Task: estimate the PBEsol result for V substituting for Ti in ZrTiInC (space group P-6m2) (25% V).
Answer: average DOS within approximately ±0.4 eV of the Fermi level 0.416 states/eV per atom

Task: estimate the PBEsol result for the (11-20) surface of Tl2ClBr (space group R-3m) (9.1 Å film).
Answer: nearest-neighbor distance averaged over all atoms 2.986 Å, extent of the slab's atomic coordinates along the surface normal 6.966 Å and separation of the closest pair of atoms 2.940 Å

Q: What does PBE give for a sheet of Hf2ZrS2Se4?
A: The ionisation energy is 5.71 eV.

Q: What does LDA give for a neutral oxygen interstitial in YScTa₂O₈ (space group P2) (relative to the pure elements, supercell of 24 atoms) (remark: doubtful: it includes the strain energy of another functional's geometry)?
A: The E_f is 0.52 eV.

Task: estimate the PET-OMAD-S+D3(BJ) (machine-learned potential) result for a sheet of Bi2Te3 (space group R-3m) (2 layers).
Answer: cleavage energy Ecl 0.71 J/m²

Task: estimate the PBE+D3(BJ) result for InGaS₂ (space group P6₃mc).
Answer: volume per atom 23.8 Å³/atom

Task: estimate the HSE06@PBE result for a (001) slab of tetragonal calcium tungstate (film thickness 5.8 Å).
Answer: theoretical band gap 6.09 eV

Q: What does PBEsol give for a (001) slab of B20 nickel monosilicide (film thickness 11.2 Å)?
A: The specific surface energy is 1.07 J/m².

Q: What does PBEsol give for the (100) surface of Cu3Se2 (space group P-421m) (12.5 Å film)?
A: The work function φ is 5.49 eV.

Task: estimate the PBE result for a (112̄0) slab of FeNi (space group P6̄m2) (film thickness 7.6 Å).
Answer: average DOS within approximately ±0.2 eV of the Fermi level 1.103 states/eV per atom, spin polarization near the Fermi level -66.07 % and largest local magnetic moment (spin contribution) 2.949 Bohr magnetons

Task: estimate the rev-vdW-DF2 result for a neutral germanium-site vacancy (site 2 of 2) in ScGe₂SbTe₅ (space group P3m1) (calculated in a cell of 36 atoms).
Answer: average outward displacement of the defect's nearest neighbors -0.001 Å and maximum displacement of a host atom from its unrelaxed position 0.462 Å

Task: estimate the LDA result for a sheet of rhombohedral CrCl3 (space group R-3) (1 layer).
Answer: largest local magnetic moment (spin contribution) 2.736 Bohr magnetons

Q: What does PBEsol give for C15 ScAl₂ (space group Fd3̄m)?
A: The average DOS within approximately ±0.4 eV of the Fermi level is 0.550 states/eV per atom.

Q: What does LDA give for a (101̄0) slab of ε-titanium monoxide (film thickness 15.6 Å)?
A: The specific surface energy is 2.38 J/m².

Task: estimate the PBEsol result for an arsenic atom occupying a tin lattice site (site 2 of 2) in AgCu₂Sn (space group Amm2) (12.5% As doping).
Answer: cell parameter a 4.323 Å, unit cell dimension b 5.646 Å, unit-cell parameter c 10.07 Å, doped-site bond distance d_avg, averaged over the 12 nearest neighbours 2.807 Å and relative variation of the volume per atom -0.340 %

Q: What does LDA give for a (101̄0) slab of trigonal lithium hexafluorozirconate (film thickness 8.6 Å)?
A: The electron affinity χ is 2.18 eV.

Q: What does r²SCAN give for a neutral Br vacancy (2-fold site) in BiVP2Br2 (space group Pm) (24-atom cell, from the pure elements) (remark: doubtful: it includes the strain energy of another functional's geometry)?
A: The E_f is 1.20 eV.

Task: estimate the PBEsol result for a (010) slab of W₂MoGe₂Si₄ (space group C2/m) (film thickness 4.6 Å).
Answer: average DOS within approximately ±0.2 eV of the Fermi level 0.572 states/eV per atom

Task: estimate the PBEsol result for a (110) slab of rock-salt lithium hydride (film thickness 12.6 Å).
Answer: electron affinity χ 1.50 eV

Task: estimate the PBE+D3(BJ) result for a sheet of Bi₂OS₂ (space group P4/nmm) (1L).
Answer: ionisation energy 5.02 eV

Task: estimate the HSE06@PBE result for a (001) slab of scheelite-type CaZnF₄ (film thickness 11.0 Å).
Answer: ionisation energy 10.30 eV

Q: What does PBE give for a (101̄0) slab of wurtzite cadmium selenide (film thickness 7.4 Å)?
A: The ionisation energy is 5.65 eV.
As measured, CdSe (P63mc) has an ionisation energy of 6.62 eV (photoemission).

Q: What does LDA give for Cd₄STe₂Se (space group Pmm2)?
A: The hole eff. mass (directional harmonic avg.) is 0.119 m0, the VRH shear modulus G is 15.57 GPa, the Young's modulus E in the Hill approximation is 42.55 GPa, the ω_max(Γ) of the simulation cell is 266.1 cm-1, the ΔE_mix vs. Pmm2 Cd₄SSe₃ and Pmm2 Cd₄STe₃ is 11.50 meV per atom and the VRH Poisson's ratio is 0.367.

Q: What does PBE give for ZnSiO3 (space group C2/m)?
A: The volume per atom is 9.8 Å³/atom.
Measurements on ZnSiO3 (C2/c) find a volume of 11.05 Å³/atom (diffraction).